{"formula": "CsHoZnTe₃", "sg": "Cmcm", "xc": "HSE06+D3", "remark": "4f levels left out", "calculated bandgap [eV]": 1.94, "measured": "band gap = 2.12 eV (approximate value)"}
{"formula": "RbAuI₃", "sg": "C2/m", "case": "at the r2SCAN+rVV10 geometry", "xc": "CAM-B3LYP", "calculated bandgap [eV]": 2.91, "measured": "band gap = 1.11 eV (distorted double perovskite, monoclinic, powder absorption spectroscopy)"}
{"formula": "EuZn₂P₂", "sg": "P3̄m1", "xc": "B3LYP", "calculated direct band gap [eV]": 1.53}
{"formula": "α-manganese(II) molybdate", "sg": "C2/m", "xc": "PBE+U", "remark": "in its own antiferromagnetic order", "magnetic moment [μB per atom]": 0.00}